Simulation summary

HSE06 hybrid DFT predicts that triclinic Pr2MgCrO6 (space group P-1, No. 2) has a volume of 11.5 Å^3/atom. r2SCAN meta-GGA predicts that tetragonal SrZnO (space group P4/nmm, No. 129) has a volume of 17.0 Å^3/atom. r²SCAN+U gives tetragonal Mg7VO8 (space group P4/mmm, No. 123) a volume of 9.4 Å^3/atom. r2SCAN meta-GGA predicts that Nb3N4 (space group Pbcn) has a volume of 11.5 Å^3/atom. GGA-PBEsol predicts that half-Heusler MgCuSb (space group F-43m, No. 216) has a volume of 19.5 Å^3/atom. Experiment gives it a volume of 19.55 Å³/atom (diffraction). r2SCAN meta-GGA gives tetragonal GaRhF6 (space group P-42_1m, No. 113) a volume of 11.9 Å^3/atom. r²SCANh predicts that tetragonal CuBeO2 (space group P4_2/mmc, No. 131) has a volume of 8.6 Å^3/atom. r2SCAN meta-GGA gives Nb2SiO5 (space group P-1) a volume of 11.8 Å^3/atom. r2SCAN meta-GGA predicts that Ti2Fe3IrSi2 (space group I-42d) has a volume of 12.1 Å^3/atom. r2SCAN meta-GGA predicts that Ca7LaCo8N8 (space group I-4m2) has a volume of 15.1 Å^3/atom. r2SCAN meta-GGA gives hexagonal CoRu3 (space group P6_3/mmc, No. 194) a volume of 12.8 Å^3/atom. r²SCAN+rVV10 predicts that orthorhombic YZr4O3N3I4 (space group Pmm2, No. 25) has a volume of 21.6 Å^3/atom.